According to r2SCAN meta-GGA, a tetragonal Mg$_4$RhNi(110) slab (P4/mmm) (t$_{film}$ = 6.6 Å) (remark: doubtful) has an average DOS within approximately ±0.2 eV of the Fermi level of 0.579 states/eV per atom.
According to HSE06 hybrid DFT, a neutral B interstitial in TaWRu6 (P4/mmm) (32-atom cell) has an average DOS within approximately ±0.4 eV of the Fermi level of 0.703 states/eV per atom.
At the r2SCAN+SOC level, the (100) surface of CaPt2AlSi (P4/nmm) (16.5 Å film) shows a vacuum work function of 3.89 eV.
According to TM, a neutral Te antisite on the Zr site in a sheet of ZrTeS$_4$ (supercell size: 36 atoms) has an electron affinity (EA) of 4.74 eV.
According to GGA-PBEsol, a Hf-for-Ta substitution in tetragonal Mg$_3$TaPd$_4$ (P4/mmm) (1 out of 4) has a ΔE$_{sub}$ of -0.68 eV.
According to MACE-MPA-0 (machine-learned potential), B2 ScZn (Pm$\bar{3}$m) has a heat of formation of -0.38 eV per atom. In the lab, it shows a formation enthalpy of -83 kJ/mol (298 K, high-temperature direct synthesis calorimetry).
At the GGA-PBEsol level, a Ce-for-vanadium substitution in cubic VPd$_3$ (Pm$\bar{3}$m) (1 out of 8) shows a unit-cell parameter a of 3.871 Å, a ⟨d$_{NN}$⟩ (dopant site, 12-fold coordination) of 2.812 Å and a volume change per atom of 2.634 %.
At the r2SCAN meta-GGA level, a rhombohedral BaSr$_2$Mg$_2$In$_2$(11$\bar{2}$0) slab (R$\bar{3}$m) (t$_{film}$ = 5.2 Å) (remark: doubtful: the average over energy may be far from the value at the Fermi level itself, and can even change the other way) shows an average DOS within approximately ±0.2 eV of the Fermi level of 0.692 states/eV per atom.
At the r2SCAN meta-GGA level, a neutral Zn vacancy (site 4 of 5) in Y2NiZn7 (P-4m2) (30-atom cell) shows an average outward displacement of the defect's nearest neighbors of -0.274 Å and a largest displacement magnitude among host-lattice atoms of 0.519 Å.
At the r2SCAN+D3(BJ) level, a Ta-for-vanadium substitution in orthorhombic VAl$_4$O$_7$ (Cmcm) (1 out of 4) shows a total magnetization of the cell of 6 μ_B and a maximum local spin moment of 2.415 μ_B.
According to GGA-PBEsol, the (100) surface of Ti3GaN (P4/mbm) (8.5 Å film) has a γ$_{surf}$ of 2.35 J/m2.
According to r2SCAN+rVV10, a Ru-for-S substitution (site 8 of 8) in monoclinic AsS$_2$ (P2$_1$) (1 out of 16) has an average nearest-neighbor distance at the doped site of 2.227 Å and a volume change per atom of -5.009 %.
At the AM05 level, a Bi-for-Ti substitution in A15 Ti$_3$Pt (1 out of 24) (remark: doubtful: it includes the strain energy of another functional's geometry) shows a ΔE$_{sub}$ of 1.08 eV.
At the PET-OMat-S (machine-learned potential) level, a neutral Co antisite on the Rh site in tetragonal Mn$_4$RhCo$_3$ (I4/mmm) (32-atom cell, chemical potentials of the pure elements) shows a formation energy E$_f$ of 0.16 eV.
According to WC, a cubic TiFe$_2$Rh(110) slab (F$\bar{4}$3m) (t$_{film}$ = 8.3 Å) (remark: doubtful: it includes the strain energy of another functional's geometry) has a γ$_{surf}$ of 2.44 J/m2.
At the PBEsol+U+SOC level, BaCuGa2 (Cmcm) shows an average DOS within approximately ±0.4 eV of the Fermi level of 0.452 states/eV per atom.
At the r2SCAN+SOC level, hexagonal ScNi$_6$Ge$_4$ (P$\bar{6}$m2) shows an average DOS within approximately ±0.4 eV of the Fermi level of 0.489 states/eV per atom.
According to GGA-PBEsol, the (10-11) surface of Sc3Zr2N4 (R-3m) (8.3 Å film) has a γ$_{surf}$ of 2.82 J/m2.
At the r2SCAN meta-GGA level, an orthorhombic LaCuO$_3$(100) slab (Pbcm) (t$_{film}$ = 8.0 Å) shows a calculated bandgap energy of 0.92 eV.
At the PET-OMat-S (machine-learned potential) level, orthorhombic NbMo$_3$Ir$_6$Co$_6$ (Imm2) shows an isotropic shear modulus μ (Hill approximation) of 141.3 GPa, a VRH-averaged elastic modulus E of 360.3 GPa, a largest normal-mode wavenumber at the simulation cell's Brillouin-zone center of 276.7 cm⁻¹, a Mo$_2$Ir$_3$Co$_3$–Nb$_2$Ir$_3$Co$_3$ mixing energy (P$\bar{6}$m2 endmembers as reference) of -1.796 meV per atom, a Poisson's ratio (Voigt–Reuss–Hill average) of 0.275 and a polycrystalline P-wave velocity of 5.593 km/s.
According to r2SCAN meta-GGA, orthorhombic HfTiNi$_2$GaBi (Fdd2) has an electron effective mass of 0.67 m₀.
According to r2SCAN+D3(BJ), LaLuO2Bi2S4 (Imma) has a calculated density of 6.797 g cm⁻³, a mean nearest-neighbour distance of 2.460 Å, a unit-cell parameter a of 5.582 Å, a b lattice parameter of 5.590 Å, a lattice parameter c of 27.94 Å and an average distance between Lu and its 4 nearest neighbours of 2.192 Å.
According to r2SCAN meta-GGA, a neutral vacant Te site in trigonal Pb$_2$CdSTe$_2$ (P$\bar{3}$m1) (supercell size: 24 atoms) has an average outward displacement of the defect's nearest neighbors of -0.043 Å and a largest displacement magnitude among host-lattice atoms of 0.454 Å.
At the r2SCAN meta-GGA level, CoNiB2 (Pm) shows an average DOS within approximately ±0.4 eV of the Fermi level of 0.446 states/eV per atom and a NiB–CoB mixing energy (Cmcm endmembers as reference) of 6.734 meV per atom.